Computed values

formula & symmetry & case & method & remark & result & measured \\
\hline
triclinic CdZn$_{5}$S$_{2}$Se$_{4}$ & P1 & $\mathrm{Ag_{Zn}}$ (site 5 of 5), 1 in every 10 substituted & PET-OMat-S (machine-learned potential) & - & substitution energy 1.59 eV & - \\
CdSnO3 & Pnma & (100) surface, 11.2 Å film & r²SCAN & - & ionization potential 6.65 eV & - \\
tetragonal ordered TaW$_{0.5}$Mo$_{0.5}$ (110) surface & P4mm & 6.8 Å thick & r²SCAN & - & work function 4.75 eV & - \\
hexagonal CaZnOS (11$\bar{2}$0) surface & P6$_{3}$mc & 3.7 Å thick & DFT-LDA & - & calculated smallest direct gap 3.115 eV & CaZnOS (P63mc): optical gap = 4.5 eV (the peak of the host exciton's band, not its onset, at 10 K, by luminescence excitation spectroscopy, on a powder) \\
monoclinic LaLu$_{3}$Te$_{2}$SeS & Pm & - & PET-OMAD-S (machine-learned potential) & - & transverse speed of sound in a polycrystal 1.815 km/s; elastic Debye temperature 206.8 K & - \\
orthorhombic RbCu$_{2}$VS$_{4}$ & Ama2 & $\mathrm{Cs_{Rb}}$, 1 in every 4 substituted & r2SCAN+SOC & - & substitution energy -0.15 eV & - \\
orthorhombic SrYAgSSe$_{2}$ (110) surface & Cmcm & 7.8 Å thick & r²SCAN & - & surface energy 0.69 J/m² & - \\
ZrTaO4 & P21/c & (001) surface, 10.5 Å film & MACE-MPA-0 (machine-learned potential) & - & surface energy 0.82 J/m² & - \\
hexagonal LaSF & P6$_{3}$/mmc & $\mathrm{V_{S}}^{×}$, calculated in a cell of 24 atoms & WC & - & calculated widest gap near the Fermi level 1.859 eV; calculated gap between filled and empty levels 0.017 eV & undoped LaSF (tetragonal, PbFCl type, P4/nmm): optical gap = 3.0 eV (diffuse reflectance) \\
cubic BeZn$_{3}$Te$_{4}$ & P$\bar{4}$3m & - & GGA-PBEsol & - & longitudinal speed of sound in a polycrystal 3.989 km/s; transverse speed of sound in a polycrystal 2.205 km/s; elastic Debye temperature 245.7 K & - \\
KNa4I5 & Immm & (100) surface, 9.2 Å film & HSE & - & mean distance to the nearest neighbour 3.113 Å; distance between the film's outermost nuclei 7.362 Å; shortest distance between two atoms 3.030 Å & - \\
tetragonal ordered Pd$_{5}$AuSb$_{0.5}$As$_{0.5}$ & I4/mmm & - & rMS-RPBEl & doubtful: it includes the strain energy of another functional's geometry & formation energy -0.26 eV per atom & - \\